First-principles data

Formula	Space group	Functional	Remark	Result	lab value
inverse Heusler RhFe2Ge	-	DFT (r2SCAN)	-	largest atomic moment 3.02 μB; magnetisation 1.25 T; size of the spin polarisation at Fermi level 22 %; lead of parallel spins over the best other order 136 meV per magnetic atom	-
Cr3B4	Immm, No. 71	DFT (r2SCAN)	-	largest atomic moment 1.48 μB; magnetisation 0.00 T; size of the spin polarisation at Fermi level 0.00 %; lead of parallel spins over the best other order -28 meV per magnetic atom	-
Ca(VO)2(PO4)2	Fdd2	r2SCAN+U	the magnetic order is undecided	largest atomic moment 0.75 μB; magnetisation 0.14 T; lead of parallel spins over the best other order 0.0 meV per magnetic atom	ordered moment = 0.9 μB (powder, for V, 1.8 K, saturation magnetization per V)
V2NiO6	C2/m, No. 12	r2SCAN+U	the magnetic order is undecided	largest atomic moment 1.69 μB; magnetisation 0.00 T; lead of parallel spins over the best other order 0.0 meV per magnetic atom	-
V4Li3O12	P1, No. 1	DFT (r2SCAN)	the magnetic order is undecided	largest atomic moment 0.68 μB; magnetisation 0.00 T; lead of parallel spins over the best other order -1 meV per magnetic atom	-
CuCrO2	R-3m	r2SCAN+U	-	largest atomic moment 2.44 μB; magnetisation 0.00 T; lead of parallel spins over the best other order -7 meV per magnetic atom	ordered moment = 2.8 μB (single crystal, for Cr, 5 K, neutron diffraction)
MnTa3Se8	Imm2	r2SCAN+rVV10	-	largest atomic moment 2.94 μB; magnetisation 0.06 T; size of the spin polarisation at Fermi level 20 %; lead of parallel spins over the best other order -25 meV per magnetic atom	-
Bi3Sr3Ba2	P63/mcm, No. 193	DFT (r2SCAN)	the magnetic order is undecided	largest atomic moment 0.05 μB; magnetisation 0.03 T; size of the spin polarisation at Fermi level 5 %	-
Hf2RuAl3	P63/mmc	DFT (r2SCAN)	the magnetic order is undecided	largest atomic moment 0.13 μB; magnetisation 0.05 T; size of the spin polarisation at Fermi level 28 %; lead of parallel spins over the best other order 3 meV per magnetic atom	-
Co4Fe2MnGe	I4/mmm, No. 139	DFT (r2SCAN)	-	largest atomic moment 3.33 μB; magnetisation 1.90 T; size of the spin polarisation at Fermi level 100 %; lead of parallel spins over the best other order 179 meV per magnetic atom	-
TiAgF6	P-1, No. 2	hybrid DFT (HSE06)	the magnetic order is undecided	largest atomic moment 0.68 μB; magnetisation 0.00 T	-
IrBiO4	C2/c, No. 15	DFT (r2SCAN)	-	largest atomic moment 0.53 μB; magnetisation 0.00 T; size of the spin polarisation at Fermi level 0.00 %; lead of parallel spins over the best other order -10 meV per magnetic atom	-
NbFeNiO4F2	Pm, No. 6	r2SCAN+U	-	largest atomic moment 3.93 μB; magnetisation 0.00 T; lead of parallel spins over the best other order -36 meV per magnetic atom	-
Sn3Co2Fe	Pmma, No. 51	DFT (r2SCAN)	-	largest atomic moment 2.66 μB; magnetisation 0.00 T; size of the spin polarisation at Fermi level 0.00 %	-
Cu5Ni3	Cmmm, No. 65	DFT (r2SCAN)	the magnetic order is undecided	largest atomic moment 0.40 μB; magnetisation 0.00 T; size of the spin polarisation at Fermi level 0.00 %; lead of parallel spins over the best other order -3 meV per magnetic atom	-
Pr6OsO12	R-3	DFT (r2SCAN)	4f moments left out; the magnetic order is undecided	largest atomic moment 0.91 μB; magnetisation 0.08 T; lead of parallel spins over the best other order 1 meV per magnetic atom	-
Mn3C	Pnma, No. 62	DFT (r2SCAN)	the magnetic order is undecided	largest atomic moment 2.86 μB; magnetisation 0.73 T; size of the spin polarisation at Fermi level 18 %	-
V2Tb2O7	Fd-3m, No. 227	r2SCAN+U	4f moments left out	largest atomic moment 0.85 μB; magnetisation 0.18 T; lead of parallel spins over the best other order 6 meV per magnetic atom	-
L21 AlTiFe2	-	DFT (r2SCAN)	-	largest atomic moment 0.79 μB; magnetisation 0.24 T; size of the spin polarisation at Fermi level 94 %; lead of parallel spins over the best other order 27 meV per magnetic atom	AlTiFe2 (phase not stated): saturation moment per atom = 0.0275 μB (4.2 K)
CaCrTeO6	P-31c	DFT (r2SCAN)	-	largest atomic moment 1.64 μB; magnetisation 0.00 T; lead of parallel spins over the best other order -1 meV per magnetic atom	-
Ca2MgIrO6	P21/c	DFT (r2SCAN)	-	largest atomic moment 1.14 μB; magnetisation 0.00 T; lead of parallel spins over the best other order -53 meV per magnetic atom	-
Sr4In3Ge	Amm2	DFT (r2SCAN)	-	largest atomic moment 0.10 μB; magnetisation 0.00 T; size of the spin polarisation at Fermi level 0.00 %; lead of parallel spins over the best other order -15 meV per magnetic atom	-
CuPd4Fe3	P4/mmm, No. 123	DFT (r2SCAN)	-	largest atomic moment 3.31 μB; magnetisation 1.15 T; size of the spin polarisation at Fermi level 58 %; lead of parallel spins over the best other order 5 meV per magnetic atom	-
Cu4Ce3Ge4	Immm, No. 71	DFT (r2SCAN)	the magnetic order is undecided	largest atomic moment 0.83 μB; magnetisation 0.00 T; size of the spin polarisation at Fermi level 0.00 %	-
GaCr3C2	P63/mmc, No. 194	DFT (PBEsol)	-	largest atomic moment 0.63 μB; magnetisation 0.29 T; size of the spin polarisation at Fermi level 7 %; lead of parallel spins over the best other order 5 meV per magnetic atom	-
Rh2Sc3Y2	C2/m, No. 12	DFT (r2SCAN)	-	largest atomic moment 0.09 μB; magnetisation 0.06 T; size of the spin polarisation at Fermi level 23 %; lead of parallel spins over the best other order 4 meV per magnetic atom	-
VCu3O6	Cmc21, No. 36	r2SCAN+U	-	largest atomic moment 0.70 μB; magnetisation 0.00 T; lead of parallel spins over the best other order -1 meV per magnetic atom	-
Γ phase (Zn9Fe4)	-	DFT (r2SCAN)	-	largest atomic moment 2.92 μB; magnetisation 0.69 T; size of the spin polarisation at Fermi level 8 %; lead of parallel spins over the best other order 7 meV per magnetic atom	-
VSr2Cl6	P21/c, No. 14	DFT (r2SCAN)	the magnetic order is undecided	largest atomic moment 2.44 μB; magnetisation 0.15 T; lead of parallel spins over the best other order 0.0 meV per magnetic atom	-
NiGdO2	C2/m, No. 12	r2SCAN+U	-	largest atomic moment 6.85 μB; magnetisation 0.00 T; lead of parallel spins over the best other order -7 meV per magnetic atom	-
MnCo4Ga5	P4/mmm	DFT (r2SCAN)	-	largest atomic moment 3.18 μB; magnetisation 0.00 T; size of the spin polarisation at Fermi level 0.00 %; lead of parallel spins over the best other order -8 meV per magnetic atom	-
cubic perovskite MoBaO3	Pm-3m, No. 221	DFT (r2SCAN)	-	largest atomic moment 0.82 μB; magnetisation 0.00 T; size of the spin polarisation at Fermi level 0.00 %; lead of parallel spins over the best other order -112 meV per magnetic atom	-